Task: estimate the r²SCAN+rVV10 result for actinium tribromide (space group P6_3/m).
Answer: V/N 33.3 A^3/atom
In experiments on it, the volume is 33.06 Å³/atom (diffraction).